DFT results

formula; symmetry; case; functional; calculated widest DOS gap near the Fermi level EF [eV]; calculated E_gap (HOMO-LUMO) [eV]; lab value
Ba3MgTaNbO9; P3m1; -; HISS; 5.251; 5.251; -
monoclinic ordered Hf0.75Zr0.25S1.5Se0.5; #6; neutral Hf monovacancy (site 3 of 3), 24-atom cell; HSE06+D3(BJ); 1.632; 1.632; -
tetradymite-type Sb2SeTe2; -; Hf substitutional on Sb, 1 in 14; OFR2; 0.360; 0.000; undoped Sb2SeTe2 (R-3m): band gap = 0.34 eV (296 K, optical transmission)
K4InBr5; I4/m; -; hybrid DFT (HSE06); 3.741; 3.741; -